Computed values

We ran DFT-PBE on the barium nickel sulfide BaNiS₂ (P4/nmm) and found that its atomic volume is 21.8 A^3/atom. In experiments on BaNiS2 (P4/nmm), the volume is 21.82 Å³/atom (diffraction).

When the lead palladium oxide PbPdO₄ (P2/c) is calculated with r²SCAN+rVV10, the magnetization M is 0.00 μ_B/atom.

We ran VASP (PBEsol) on GaAs grown in a hydrogen ambient (10^−4 bar, 600 °C, anion share 0.7) with Zn at a doping level of 10^17.44 cm⁻³ and given a post-growth anneal at 600 °C and found that its log₁₀ of the free-hole density n_h in cm⁻³ is 17.40, its thermal ionisation energy of the acceptor is 0.0212 eV, its base-10 logarithm of the compensating charge per cubic centimeter is 12.97 and its thermodynamic supersaturation is -1.03 eV.

We ran DFT-r2SCAN on the sodium vanadium oxide Na₃VO₄ (Pmn2₁) and found that its atomic volume is 14.6 A^3/atom.

When Os/Ru(0001) under −0.4% strain at 105 °C and 5 Pa is calculated with RPBE, the min. ΔE_ex with the 2nd layer is -0.12 eV, the energy barrier for O + H is 1.64 eV and the activation energy for OH + H is 0.73 eV.

We ran DFT-r2SCAN on the silver titanium tantalum sulfide AgTi₂TaS₆ (R-3) and found that its ΔH_f is -1.24 eV atom⁻¹.

When the rubidium platinum iodide Rb₂PtI₄ (P4/mmm) is calculated with r²SCAN+rVV10, the magnetization M is 0.00 μ_B/atom.

We ran our DFT code (PBEsol) on InSe: monolayer InSe with 2 O added and 1 Se removed, structure c6179b and found that its energy relative to the initial configuration is -0.72 eV.